Simulation summary

When (HNO3)2(Cl2) (No. 14) is calculated with r2SCAN+D4, the formation enthalpy is -0.4 eV atom⁻¹. We ran r2SCAN+rVV10 on NeHg2Cl4 (No. 82) and found that its volume is 26 Å³/atom. We ran r2SCAN+U on Mn2ScWO6 (No. 1) and found that its crystal density is 6.25 g cm⁻³ and its ΔE vs. competing phases is 44 meV per atom. When CsAgCl2 (No. 10) is calculated with r2SCAN, the crystal density is 3.82 g cm⁻³ and the ΔE vs. competing phases is 62 meV per atom. When RaBaPo2 (No. 227) is calculated with r2SCAN, the crystal density is 6.66 g cm⁻³, the ΔE vs. competing phases is 2 meV per atom and the cohesive energy of the solid is 3.79 eV atom⁻¹. We ran r2SCAN+U on Rb4Ti3F13 (No. 119) (remark: the magnetic order is undecided) and found that its highest magnetic moment on any atom is 0.72 μB, its saturation magnetisation μ_0M_s is 0.10 T and its E(lowest non-FM order) − E(FM) is 0.0 meV per magnetic atom. We ran PBE on Na5LiO3 (No. 38) and found that its magnetic moment per atom is 0.0 μ_B/atom. We ran r2SCAN on Pb2MnHfO6 (Fm-3m) and found that its cohesive energy of the solid is 5.44 eV atom⁻¹. We ran r2SCAN on CeZnSn (No. 187) and found that its highest magnetic moment on any atom is 1.11 μB and its unsigned degree of spin polarisation at E_F is 69 %. We ran G0W0 from r2SCAN on MgSiF6 (P312) and found that its calculated smallest vertical QP gap minus fundamental QP gap (G₀W₀ without e–h interaction) is 0.18 eV. We ran r2SCAN on Si3O4Br2Cl2 (I41) and found that its formation enthalpy is -2.2 eV atom⁻¹. We ran r2SCAN+rVV10 on NH4MnCl3 (P-43m) and found that its highest magnetic moment on any atom is 4.36 μB, its saturation magnetisation μ_0M_s is 0.00 T and its E(lowest non-FM order) − E(FM) is -78 meV per magnetic atom. Experimentally, NH4MnCl3 (cubic, orthorhombically distorted below TN, Pm-3m) has an ordered moment of 5 μB (for Mn, 4.2 K). When GdPS (No. 62) is calculated with r2SCAN, the calculated smallest direct gap is 0.13 eV. When AlNbO4 (No. 36) is calculated with r2SCAN, the calculated smallest direct gap is 3.73 eV. We ran r2SCAN on BaTa2O6 (No. 193) and found that its volume is 16 Å³/atom. We ran r2SCAN on BaTl (No. 139) and found that its crystal density is 7.50 g cm⁻³, its ΔE vs. competing phases is 6 meV per atom, its cohesive energy of the solid is 2.59 eV atom⁻¹ and its density of states at the Fermi level is 0.64 per eV per atom. When calcium ferrite-type LiFeTiO4 is calculated with r2SCAN+U, the magnetic moment per atom is 0.0 μ_B/atom. As measured, LiFeTiO4 (spinel, Fd-3m) has a saturation moment per atom of 0.02 μB (quenched from 1000 °C). When Na2H(BH4) (No. 7) is calculated with r2SCAN, the modulus of rigidity (G) is 5.6 GPa and the Young modulus is 14.7 GPa. When YbNi4As2 (No. 136) is calculated with r2SCAN, the formation enthalpy is -0.6 eV atom⁻¹. When Be3MnN4 (No. 31) is calculated with PBE, the formation enthalpy is -0.6 eV atom⁻¹. We ran r2SCAN on Zr2ReCo3 (C2/m) and found that its formation enthalpy is -0.2 eV atom⁻¹. When Mg2Ni3O8 (No. 12) (no spin) is calculated with r2SCAN, the crystal density is 4.68 g cm⁻³ and the cohesive energy of the solid is 4.65 eV atom⁻¹. When SrThF6 (No. 174) is calculated with PBE0, the magnetic moment per atom is 0.0 μ_B/atom. We ran PBE on NiTa2O6 (No. 71) and found that its volume is 12 Å³/atom. In experiments on NiTa2O6 (P42/mnm), the volume is 11.33 Å³/atom (diffraction). When CdCN2 (No. 166) (species: H2O, start: crystal) is calculated with r2SCAN+rVV10, the −ΔE_rxn for H2O uptake is 1.08 eV per molecule and the gravimetric H2O uptake in the first step is 11.8 %. When CsAgZrTe3 (No. 63) is calculated with r2SCAN+rVV10, the modulus of rigidity (G) is 18 GPa and the Young modulus is 45 GPa. We ran HSE06 on RbBiO2 (C2/c) and found that its magnetic moment per atom is 0.0 μ_B/atom. We ran r2SCAN on K2Cu2TiSe4 (No. 132) and found that its formation enthalpy is -1.1 eV atom⁻¹. We ran r2SCAN on BaCeW2N6 (No. 38) and found that its magnetic moment per atom is 0.0 μ_B/atom. We ran r2SCAN on K2TlFe3O6 (No. 12) and found that its magnetic moment per atom is 0.0 μ_B/atom. We ran r2SCAN on La5Mg2Rh3 (No. 199) (no spin) and found that its formation enthalpy is -0.6 eV atom⁻¹. When Hf4B2O (R-3m) is calculated with r2SCAN, the volume is 14 Å³/atom.